At the HSE06 level, ordered Ba0.5Sr0.5TiO3 (space group Cm, monoclinic) shows a calculated E_g^dir of 4.058 eV. In experiments on Ba0.5Sr0.5TiO3 (alloy, Pm-3m), the smallest direct gap is 3.96 eV (film, optical transmittance). According to PBE0@PBE, ZrSnGeSi3N8 (space group R3m, rhombohedral) (under uniaxial strain of +2.4% in the [0001] direction, other dimensions fixed) has a calculated E_g^dir of 2.590 eV. At the PBE+D3 level, Cd3BiPAs2 (space group P-6m2, hexagonal) shows an electronic density of states near the Fermi level (within about 0.2 eV) of 0.197 states/eV per atom. According to PBE, PtRhNiAl3 (space group P3m1) has an electronic density of states near the Fermi level (within about 0.2 eV) of 0.514 states/eV per atom. According to PBE, Hf2NS (space group P4/mmm) has an average volume per atom of 14.6 Å³ per atom. According to PBEsol, ordered Ca0.5Sr0.5HfO3 (space group Amm2, orthorhombic) has a calculated energy gap of 3.83 eV. According to PBEsol, La2FeAlO6 (space group R-3, rhombohedral) ((0001)-plane biaxial strain: -3%) has a unit-cell parameter a of 5.202 Å, a c of 13.30 Å, a crystallographic density D_x of 7.297 g/cm^3, a mean nearest-neighbour (NN) spacing of 1.986 Å, a shortest bond length from La to its first coordination sphere of 2.490 Å and a longest La–neighbour distance in the first coordination sphere of 2.712 Å. At the CHGNet 0.3.0 (machine-learned potential) level, Li2NbBiO6 (space group R3, rhombohedral) ((0001)-plane biaxial strain: +2%) shows an average volume per atom of 13.4 Å³ per atom. At the SCAN level, ScLuAl2Se6 (space group P21/c) shows a calculated energy gap of 0.81 eV. At the PBEsol level, In3GaSbBi3 (space group Pmm2, orthorhombic) shows a longest Bi–neighbour distance in the first coordination sphere of 3.133 Å. At the r²SCAN level, Rb2Na3VO4 (space group Ibam) shows a total magnetic moment per atom of 0.20 μB per atom. According to r²SCAN+D3(BJ), LiSc (space group P4/mmm) (remark: doubtful: it relaxed to a cell whose proportions differ from the given one's by over 8%) has a formation energy from the elements of 0.14 eV/atom. At the PBEsol level, wurtzite GaN (space group P63mc) (-1.2% uniaxial strain along [1-100]) shows a lowest zone-centre optic mode frequency (negative when imaginary) of 135.7 cm^-1. According to LAK, trigonal magnesium antimonide (constrained to the Mg3Bi2 lattice) has a calculated E_g^dir of 1.348 eV. At the r²SCAN level, NiRu (space group P4/mmm, tetragonal) shows an electronic density of states near the Fermi level (within about 0.2 eV) of 1.197 states/eV per atom and a mean Fermi velocity ⟨v_F⟩ of 4.256 10⁵ m/s. According to PET-MAD-S 1.6 (machine-learned potential), GeSi11 (space group Cm) has a formation energy from the elements of 0.00 eV/atom. According to PBEsol, ordered AlP0.375As0.625 (space group Pm, monoclinic) (under uniaxial strain of -3.6% in the [001] direction, other dimensions fixed) (remark: doubtful) has a mean electronic dielectric constant ε_∞ of 8.972 and a n_∞ (orientational average) of 2.995. At the PBEsol level, Hf4WC5 (space group R-3m, rhombohedral) (uniaxial strain ∥ [0001]: +2.4%) shows an electronic density of states near the Fermi level (within about 0.2 eV) of 0.189 states/eV per atom, a strain energy per atom of 9.313 meV/atom and a uniaxial tensile stress (negative in compression) of 10.79 GPa. At the PBEsol level, Sn2GeSiO8 (space group Cmmm) (-1.5% biaxial strain in the (010) plane, other dimensions held) shows a total (electronic + ionic) dielectric constant of 13.0. According to PBE, NiAs-type platinum monobismuthide (remark: doubtful: it includes the strain energy of another functional's geometry) has a formation energy from the elements of -0.26 eV/atom. According to PBE, PbCdSeTe (space group Pmm2, orthorhombic) has a unit-cell parameter a of 4.573 Å, a b-axis length of 4.919 Å, a c of 6.842 Å, a crystallographic density D_x of 5.678 g/cm^3 and a mean nearest-neighbour (NN) spacing of 2.829 Å. According to WC, ZrNbN2 (space group I41/amd, tetragonal) has a formation energy from the elements of -1.56 eV/atom. According to PBEsol, Sn2GePb (space group Pm, monoclinic) has a formation energy from the elements of 0.16 eV/atom. At the r²SCAN level, MoCl6 (space group Im-3m, cubic) shows an effective mass of electrons of 2.42 m0.